orthorhombic TiTaMo4 (space group No. 38), +2.4% uniaxial deformation along [001] / GGA-PBEsol / calculated bandgap 0.00 eV
rutile-type SiO2 / r²SCAN0 / calculated bandgap 8.89 eV; vs lab value: optical gap 8.75 eV (single crystal, 290 K, optical absorption threshold)